Simulation summary

According to MACE-MPA-0 (machine-learned potential), Ti4Si3O [Cmmm, no. 65] has a bulk modulus K of 124 GPa.
According to Tersoff (force field), 4H-Ge [P63/mmc, no. 194] has an arithmetic mean of the Voigt and Reuss shear moduli of 58.08 GPa, a Hill-averaged Young's modulus of 138.8 GPa, an elastic stiffness coefficient c11 of 156.7 GPa, an elastic stiffness coefficient c12 of 39.47 GPa, an elastic stiffness coefficient c13 of 31.26 GPa and an elastic stiffness coefficient c33 of 164.9 GPa. Measurements on Ge (Fd-3m) find a shear modulus of 54.8 GPa and a Young's modulus of 131.6 GPa (isotropic aggregate from single-crystal data).
At the PBEsol level, CoGeF4 [C2/c] (at 3 GPa) shows a maximum local spin moment of 2.579 μB.
At the r2SCAN-L level, Bi3S3Se2 [I4/mmm, no. 139] shows a DOS near EF (about ±0.4 eV) of 0.471 states/eV per atom.
At the HSE06+D3(BJ) level, WMo2TiSe8 [P3m1, no. 156] shows a cell volume per atom of 19.2 Å3/atom.
According to mBEEF, AgAu2Al3In [Amm2, no. 38] has a DOS near EF (about ±0.4 eV) of 0.366 states/eV per atom.
At the PBEsol level, LiNi5 [R32, no. 155] (moments aligned ferromagnetically) shows a net spin moment of 0.44 μ_B/atom.
At the PET-OMat-S (machine-learned potential) level, Lu4ZrAg5 [P4/mmm, no. 123] (remark: without LO-TO splitting) shows a highest phonon wavenumber at q = 0 (without LO–TO splitting) of 136 cm⁻¹.
At the MS2 level, MgWN2 [P63/mmc, no. 194] shows a cell volume per atom of 9.6 Å3/atom.
According to r2SCAN, Al2Ga2BP5 [R3m, no. 160] (R3m-type order, 43% pairs of dissimilar atoms) has a cell volume per atom of 18.7 Å3/atom.
According to r2SCAN, AgCu2Cl4 [P-42m] (at 4 GPa) has a cell volume per atom of 20.7 Å3/atom.
According to r2SCAN, EuGe2-type BaSi2 (under uniaxial strain of -3% in the [1-100] direction, other dimensions fixed) has an average nearest-neighbour interatomic distance of 2.676 Å, a shortest Si–neighbor distance in the first coordination shell of 2.383 Å and a longest center-to-vertex distance in the Si coordination polyhedron of 2.412 Å.
At the v2-sregTM level, Ru5NiCu4 [P3m1, no. 156] (remark: doubtful) shows a maximum local spin moment of 0.560 μB.
At the r2SCAN level, RuSi [P21/c, no. 14] shows a cell volume per atom of 13.0 Å3/atom.
At the BLYP level, a two-dimensional crystal of TiSn2Se6 (+4% in-plane biaxial strain) shows an E_vac − E_VBM of 5.78 eV.
At the r2SCAN level, Sr3HfGeO7 [I4mm, no. 107] (remark: doubtful) shows a mh* (harmonic average over directions) of 1.533 m_0.
At the r2SCAN level, NpCl3 [P63/m] shows a strong-absorption edge at α = 10 × 10⁴ cm⁻¹ of 3.932 eV, an optical reflectivity at a wavelength of 589 nm of 12.22 %, a real refractive index (589 nm) of 2.074, a k at 589 nm of 0.024, a real refractive index (193 nm) of 2.519 and a k at 193 nm of 0.446.
At the optB88-vdW level, Zn3PdGa2Al3 [P-62m, no. 189] shows a cell volume per atom of 16.9 Å3/atom.
At the PBEsol level, Mg3LiHg2 [P4/mmm, no. 123] shows a DOS near EF (about ±0.2 eV) of 0.264 states/eV per atom.
According to PBEsol, BaNa2GeSSe3 [Cmm2, no. 35] has a cell volume per atom of 25.6 Å3/atom.
At the HSE06 level, Co2Cu5Ni5 [C2/m, no. 12] ((001) in-plane biaxial strain of +1.5%) shows a spin polarization near the Fermi level of -16.96 % and a maximum local spin moment of 2.223 μB.
At the MACE-MPA-0 (machine-learned potential) level, Ti5Pt4Al [P4/mmm] shows a formation energy from the elements of -0.76 eV/atom.
According to HSE06, Ta2O5 [C2/m, no. 12] (external pressure of 3 GPa) has a theoretical bandgap energy of 3.54 eV. Experimentally, Ta2O5 (phase not stated) has a band gap of 4.0 eV (n-type).
At the r2SCAN level, CaSrSTe [R3m] shows an electron band mass of 0.40 m_0.
At the PBE0 level, wurtzite InAs [P63mc] (+2% uniaxial strain along [0001]) shows a theoretical direct gap Eg,dir of 0.963 eV. In the lab, InAs (wurtzite, P63mc) shows a band gap of 0.48 eV (nanostructure, 10 K, polarized photocurrent spectroscopy).
At the SCAN level, PtSe2 [P63/mmc, no. 194] (remark: doubtful: it includes the strain energy of another functional's geometry) shows a formation energy from the elements of -0.01 eV/atom.
According to BLYP, Ag2CoSiTe4 [I-42m, no. 121] has a DOS near EF (about ±0.2 eV) of 0.542 states/eV per atom, a spin polarization near the Fermi level of -54.18 % and a maximum local spin moment of 2.092 μB.
At the SG4 level, C12H4N2O2 [P-1, no. 2] (remark: doubtful: the gap is so narrow that the bands may be inverted) shows an electron band mass of 2.13 m_0.
According to PBEsol, Fe5Ir [Cmmm, no. 65] has a DOS near EF (about ±0.2 eV) of 0.919 states/eV per atom, a spin polarization near the Fermi level of 21.42 % and a maximum local spin moment of 2.493 μB.
According to PBEsol, Cd2PbSiAs4 [I-42m] has a DOS near EF (about ±0.2 eV) of 0.203 states/eV per atom.
According to r2SCAN+rVV10, MgHf2C [R3m, no. 160] (same cell size and shape as MgTi2C) has a DOS near EF (about ±0.2 eV) of 0.666 states/eV per atom and a Fermi velocity averaged over the Fermi surface of 3.127 10⁵ m/s.
According to rev-vdW-DF2, MoW2S8 [P-3m1, no. 164] has a crystallographic density Dx of 4.960 g/cm3, an average nearest-neighbour interatomic distance of 2.214 Å, a lattice constant a of 7.126 Å, a lattice parameter c of 5.482 Å and a mean Mo-site bond distance (CN = 6) of 2.379 Å.